DFT results

Crystal, Symmetry, Case, experiment, Theory, Remark, Result
"Lu- and Nb-codoped o-HfO2 (Pca2₁), Lu at 3.12% and Nb at 3.12% of the cation sublattice", -, "fully relaxed, single Hf30LuNbO64 SQS", -, r2SCAN, not checked against measurements, a-axis length 5.251 Å; lattice parameter b 5.032 Å; c 5.063 Å
gas-phase dissociative electron attachment e⁻ + RhCp(CO)(py) → Rh(CO)(py) + Cp⁻, -, py: pyridine, -, ωB97M-V//ωB97X-D3(BJ), not checked against measurements, thermodynamic threshold energy at 0 K 1.19 eV
pristine ruthenium (0001) substrate, -, "O atom (in C5O5W; bonded to C, and to Ru of the surface; O-C 1.25 Å, O-surface Ru 2.16 Å) of reacted W(CO)6 (split into C5O5W (on Ru) and CO (on Ru)), 0.99 nm⁻² coverage", -, r2SCAN+rVV10, other products may be lower, z coordinate relative to the highest non-hydrogen atom of the slab without adsorbate 2.1 Å
Si, Fd-3m, "Pb on Si's site at the Lomer edge dislocation, Burgers vector 1/2⟨110⟩, line along ⟨110⟩, glide plane (001), core structure: 5/7 ring, one defect per 15.4 Å of line", -, r2SCAN, the crystal between the cell's cores is strongly sheared, "distance between lead and its closest atom in the bulk, charge 0 2.58 Å; Löwdin partial charge of Pb in the bulk for the 0 charge state 0.08 e; ΔV_rel (bulk, q = 0) 14.3 Å^3"
"InGaZnO4 (amorphous, low density, 5.24 g/cm³)", -, "Zn atom (bonded to 4 O; 3.74 Å from the defect) at interstitial H (charge -1; as H on metal; nearest metals Ga at 1.5 Å, Ga at 2.8 Å, Zn at 3.0 Å, Ga at 3.1 Å and Zn at 3.7 Å)", -, r2SCAN, such values missed their lab check; a learned potential made the glass; usually not the lowest form at this charge, zinc-67 quadrupolar coupling C_Q -31.6 MHz; asymmetry parameter η of the electric field gradient tensor 0.59
ZrTe, P-6m2, -, "a = 3.763, c = 3.862 Å (diffraction)", RPBE, -, unit cell dimension a 3.825 Å; lattice constant c 3.910 Å
aluminum- and titanium-doped Pca2_1 ZrO2 with the two dopants on 12.5% and 6.25% of the cation sites respectively and 3.12% of the O sites vacant for charge compensation, -, "cell and ions relaxed to zero stress, single Zr26Al4Ti2O62 SQS cell, single-domain state, 1 along the long axis, 3 along P measured from the fluorite phase", -, PBEsol, not checked against measurements, piezoelectric coefficient e33 -1.89 C/m²; piezoelectric coefficient e31 -1.48 C/m²; piezoelectric coefficient e32 -1.19 C/m²; piezoelectric coefficient e15 -0.29 C/m²; piezoelectric coefficient e24 0.40 C/m²
H2O2-mediated V–O bond scission in the V2O5 model cluster VO(OH)2-OVO(OH)2 in water without cleavage of the etchant's O–O bond, -, "extra explicit waters: 3, etchant: 1 M, path: new group binds to the metal first", -, ωB97M-V/SMD//B3LYP-D4, "this method missed its lab check; the metal has fewer neighbors than in many solids, so may react far more easily than its film; the metal may hold too few waters; ωB97M-V's barriers on metals are below measured ones; forms with a further bridge, which can be much lower, were left out", gas-phase electronic component of the free-energy barrier at 25 °C -43.3 kJ/mol; implicit-solvent correction to the activation free energy at 25 °C 18.9 kJ/mol; zero-point energy contribution to the Gibbs free energy of activation at 25 °C 12.0 kJ/mol; thermal correction to ΔH‡ at 25 °C (ZPE not included) -4.3 kJ/mol; −TΔS‡ at 25 °C 64.6 kJ/mol
Cu, #225, "under equibiaxial tensile strain in the (110) plane, relaxed along the normal", -, r2SCAN, past the first instability in r2SCAN, average biaxial true stress at 8% equibiaxial strain 17.1 GPa; average biaxial true stress at 10% equibiaxial strain 19.6 GPa; average biaxial true stress at 12% equibiaxial strain 21.5 GPa; average biaxial true stress at 14% equibiaxial strain 22.9 GPa; average biaxial true stress at 16% equibiaxial strain 23.9 GPa; average biaxial true stress at 18% equibiaxial strain 24.5 GPa
wurtzite ZnO co-doped with Na (8.33% of cation sites) and Y (8.33% of cation sites), -, "fully relaxed, single Zn40Na4Y4O48 SQS", -, r2SCAN, not checked against measurements, thickness-mode electromechanical coupling coefficient kt² 12.8 %
TiAlN2, #141, "H at a vacancy trap on the Ti sublattice, H neighboring 1 N, after a single Al hop from its own site to one normally held by Ti", -, r2SCAN, -, shortest H-N interatomic distance 1.03 Å; off-centre distance of hydrogen from the closest ideal aluminum site (vacated) 0.98 Å
a-In–Ga–Zn–O with cation ratio In:Ga:Zn = 2:1:2, -, "Zn atom (neighbours O at 1.93, 2.03, 2.05 and 2.14 Å; H at 1.79 Å; nearest metal Zn at 2.88 Å; 1.79 Å from the defect) at interstitial H (charge -1; as H on metal; nearest metals Zn at 1.8 Å, In at 1.8 Å, Zn at 3.0 Å, Ga at 3.0 Å and In at 3.0 Å)", -, r2SCAN, such values missed their lab check; a learned potential made the glass; usually not the lowest form at this charge; includes a lasting rearrangement of the glass, zinc-67 quadrupolar coupling C_Q 19.4 MHz; asymmetry parameter η of the electric field gradient tensor 0.80
OH-terminated amorphous TiO2 (4.1 OH nm⁻²), -, "reaction [C6H5N]H* + Hf(NMe2)4 → [C6H5N]Hf(NMe2)3* + HNMe2 (Hf(NMe2)4 = tetrakis(dimethylamido)hafnium) at a full inhibitor layer of aniline (bound by aniline + OH* → C6H6N* + H2O; 2.7 per nm²), less one molecule per cell,, lateral cell area 1.46 nm², under 10 Pa of gas", -, transition-state theory on rev-vdW-DF2//r2SCAN+rVV10, not checked against measurements; one patch of a glass that a learned potential made; with estimated vibrations, "log10(r_net / s⁻¹) per site at 150 °C, competing reactions neglected -4.9; log10(r_net / s⁻¹) per site at 250 °C, competing reactions neglected -2.5; log10(r_net / s⁻¹) per site at 350 °C, competing reactions neglected -3.0"
the gas-phase dissociative electron attachment e⁻ + BMe(OEt) → B(OEt) + CH3⁻, -, -, -, B2GP-PLYP-D3(BJ)//ωB97X-D3(BJ), not checked against measurements, thermodynamic threshold energy at 0 K 2.43 eV
the aqueous cleavage of the Si-O bond of SiF3-OSi(OH)3 (a cluster model of SiO2) by F⁻, -, "3 further explicit waters, etchant at 1 mol/L, associative path", -, ωB97M-V/C-PCM//B3LYP-D4, this method missed its lab check, "free energy of the Si–O bond-breaking transition state TS4 relative to the isolated reactants at 25 °C -16.0 kJ/mol; G_rel of the product complex (25 °C, reference: infinitely separated reactants) -32.7 kJ/mol"
Ca4Pd4Si3, #15, "structure optimized with r2SCAN, axes chosen so that a > c > b", -, LAK + Boltzmann transport with a constant mean free path, the same calculation in r2SCAN missed its lab check, single-band carrier concentration at 295 K from the absolute value of the mean R_H 2.62 ×10²² cm⁻³; μ_H/λ at 295 K (mean free path λ in nm) 0.823 cm²/Vs